Ge4H, atomically thin sheet, outermost H replaced by F by PBEsol → E_vac − EF 7.14 eV
RuGe2, (111)-oriented slab, about 14 Å thick, with iridium in place of the outermost germanium by LDA → E_vac − EF 5.88 eV
tetragonal Pd4Se [P-421c, tetragonal], (001) surface plane, 8.5 Å thick layer by PBE → E_vac − EF 4.59 eV
hexagonal TaSe2 [P63/mmc, hexagonal], atomically thin sheet, 5-layer by optB88-vdW → E_vac − EF 5.57 eV [experiment: TaSe2 (P63/mmc): work function 5.5 eV (film, 4 layers, in-situ ultraviolet photoemission)]
rhombohedral CoIrSi4 [R-3m, rhombohedral], (11-20) surface plane, 7.7 Å thick layer by PBEsol → E_vac − EF 4.95 eV
monoclinic NiPdSi2 [P21, monoclinic], (100) surface plane, 13.4 Å thick layer by PBEsol → E_vac − EF 4.93 eV
TiSi [Cmmm], (100) surface, 9.1 Å film by PBEsol → E_vac − EF 3.93 eV
hexagonal ordered Ta0.5Nb0.5C [P-6m2, hexagonal], (11-20) surface plane, 7.4 Å thick layer by WC → E_vac − EF 4.15 eV
trigonal ordered HfSe0.25S0.75Te [P3m1, trigonal], atomically thin sheet, 2-layer by r²SCAN+rVV10 (remark: doubtful) → E_vac − EF 4.80 eV
YAuSn, (10-10) film, about 8 Å thick, with Ge for the outermost Sn by HSE06 → E_vac − EF 4.34 eV
Janus PtSSe [P3m1], sheet, 3 layers by PBE+D3(BJ) (remark: doubtful) → E_vac − EF 4.32 eV
tetragonal WGeSi [P4/mmm, tetragonal], (110) surface plane, 6.9 Å thick layer by PBE → E_vac − EF 4.35 eV